DFT results

* FePdPtAu5 [Pmm2]: DFT-PBEsol (remark: not the ground state; without LO-TO splitting) highest phonon wavenumber at q = 0 (without LO–TO splitting) 190 cm⁻¹
* LaNi2C4 [I41/amd], on the lattice of LaNi2O4: vdW-DF DOS near EF (about ±0.4 eV) 0.251 states/eV per atom
* tetragonal Co1 Fe4 Ni1 Pd2 [P4/mmm]: EAM (force field) cell volume per atom 12.5 Å^3/atom
* orthorhombic Ir5 Ni1 [Amm2], at p = 8 GPa: BLYP DOS near EF (about ±0.2 eV) 1.313 states/eV per atom
* Nd2FeCoO6 [P4/mmm]: DFT-PBEsol cell volume per atom 10.6 Å^3/atom
* orthorhombic Ta1 W1 Zr1 [Imma]: optB86b-vdW cell volume per atom 19.2 Å^3/atom
* trigonal Co3 Pd1 Pt2 [P3m1]: DFT (r2SCAN) DOS near EF (about ±0.2 eV) 0.855 states/eV per atom, near-EF spin polarization -62.50 %, modulus of rigidity (Hill average) 83.78 GPa, aggregate Young's modulus Y (VRH) 222.3 GPa, C11 371.5 GPa, C12 146.5 GPa
* monoclinic As5 Ga1 In5 N1 [Cm]: DFT-PBEsol E_f -0.10 eV atom⁻¹
* monoclinic Hg1 Mg2 O3 [P2/m]: DFT (r2SCAN) avg. NN distance at the Hg site (6 neighbors) 2.330 Å
* monoclinic Ag2 S1 Sn1 Te3 Zn1 [Cm]: DFT-PBEsol cell parameter a 8.452 Å, lattice parameter b 8.670 Å, lattice parameter c 7.537 Å, crystal density 5.896 g/cm^3, avg. NN distance rNN 2.516 Å, ∠(a, c) of the conventional cell 123.8 degrees
* ZrSnPt2Se8 [C2/m]: r2SCAN+rVV10 E_f -0.70 eV atom⁻¹
* orthorhombic Ag2 S1 Se2 Sn1 [Cmc21], [010]–[100] shear strain: +2.25%: B3PW91 calculated VBM–CBM gap 1.25 eV
* tetragonal Cu1 Ir3 Si4 Zr2 [P-4m2]: hybrid DFT (HSE06) (remark: without LO-TO splitting) highest phonon wavenumber at q = 0 (without LO–TO splitting) 469 cm⁻¹
* tetragonal As1 Mn1 Na1 O4 [I-4], parallel (FM) spin order: hybrid DFT (HSE06) maximum local spin moment 4.503 Bohr magnetons
* tetragonal Ag1 As1 Cu2 Se4 [P-42m]: DFT-PBEsol E_f 0.01 eV atom⁻¹
* monoclinic GeAs [C2/m]: SCAN calculated VBM–CBM gap 0.52 eV; vs experiment: band gap = 0.8 eV (monoclinic layered, single crystal, 77 K, scanning tunnelling spectroscopy)